platinum silicide Pt2Si3 (space group #194) / PET-OMat-S (machine-learned potential) / volume: 16.3 Å³/atom
ScVMo4 intermetallic (space group #12) / r²SCAN / volume: 16.0 Å³/atom
Cu2ZnTiS2Se2 (space group Ama2) / GGA-PBEsol / volume: 19.7 Å³/atom
Nb2SiC (space group #194), (0001) in-plane biaxial strain of +1% / r²SCAN / volume: 14.0 Å³/atom
PbMg2Se2Te (space group Immm) / HSE / volume: 25.7 Å³/atom
Cl (space group P21/c) / rev-vdW-DF2 / volume: 26.5 Å³/atom [expt.: Cl (Cmce): volume 27.89 Å³/atom (55 K, diffraction)]
zirconium telluride ZrTe (space group #225) / vdW-DF-cx / volume: 25.1 Å³/atom [expt.: ZrTe (P-6m2): volume 23.68 Å³/atom (diffraction)]
ullmannite-type IrBiS, uniaxial strain ε = -2.4% along [001] / HSE / volume: 19.1 Å³/atom
scandium indium gallium nitride Sc6InGaN8 (space group #5) / r²SCAN / volume: 11.4 Å³/atom
Y4PtGa3 (space group Imm2), at 1.5 GPa / HSE / volume: 23.1 Å³/atom
Gd2Li2In intermetallic (space group #127) / MACE-MPA-0 (machine-learned potential) / volume: 24.3 Å³/atom
Pd5Cu4 intermetallic (space group #139), (100) in-plane biaxial strain of -1% / PET-MAD-S 1.6 (machine-learned potential) / volume: 13.4 Å³/atom
lanthanum gallium aluminum germanide La2GaAl2Ge (space group #187) / GGA-PBEsol / volume: 23.3 Å³/atom
normal spinel Mg2TiO4 / GGA-PBEsol / volume: 10.5 Å³/atom
Ba2ZnAg3Sn4 intermetallic (space group #115) / BEEF-vdW / volume: 28.0 Å³/atom
potassium tantalum ruthenium oxide K2TaRuO6 (space group #225) / r²SCAN (remark: not the ground state) / volume: 12.3 Å³/atom
In2Ga2S3Te (space group #6) / PET-OMat-S (machine-learned potential) (remark: doubtful: it relaxed to a cell whose proportions differ from the given one's by over 8%) / volume: 27.5 Å³/atom
Cs4KCuO2Te (space group #123) / SevenNet-l3i5 (machine-learned potential) / volume: 36.9 Å³/atom
MgPt2Al (space group P4/mmm), +1% uniaxial strain along [001] / DFT-LDA / volume: 14.6 Å³/atom
AlCoNiCu intermetallic (space group #47) / HSE (remark: doubtful) / volume: 12.0 Å³/atom
Sc6SiTe4S (space group #12) / HSE / volume: 23.3 Å³/atom
hexagonal WN (space group #187) / OFR2 / volume: 10.2 Å³/atom [expt.: volume 10.23 Å³/atom (diffraction)]
Sn4CSi3 (space group #38), (001) in-plane biaxial strain of -0.5% / r²SCAN / volume: 24.2 Å³/atom
sodium chromium selenide NaCrSe2 (space group #164) / optPBE-vdW / volume: 21.2 Å³/atom [expt.: NaCrSe2 (R-3m): volume 20.34 Å³/atom (4 K, diffraction)]
AgAuCl4 (space group C2/m), +3% uniaxial strain along [001] / r²SCAN+D3(BJ) / volume: 25.9 Å³/atom [expt.: unstrained AgAuCl4 (C2/c): volume 24.88 Å³/atom (diffraction)]
ordered Fe3Sn0.5Ge0.5 (space group #123) / r²SCAN / volume: 13.2 Å³/atom
HfTaS2Se2 (space group #164) / DFT-LDA / volume: 20.4 Å³/atom
InSb (space group Pmna), +1.5% uniaxial strain along [001] / r²SCAN / volume: 28.4 Å³/atom [expt.: unstrained InSb (F-43m): volume 33.98 Å³/atom (diffraction)]
bcc Pb / GGA-PBEsol / volume: 29.8 Å³/atom [expt.: Pb (Fm-3m): volume 30.33 Å³/atom (diffraction)]
barium silicide BaSi2 (space group #212), (001) in-plane biaxial strain of +0.75% / GGA-PBEsol / volume: 24.9 Å³/atom [expt.: unstrained BaSi2 (P-3m1): volume 25.20 Å³/atom (diffraction)]
Nb2Co4Si3 (space group P-3m1) / SevenNet-l3i5 (machine-learned potential) (remark: doubtful: it relaxed to a cell whose proportions differ from the given one's by over 8%) / volume: 12.8 Å³/atom
NiCuAl intermetallic (space group #74), at p = 3 GPa / EAM (force field) / volume: 13.4 Å³/atom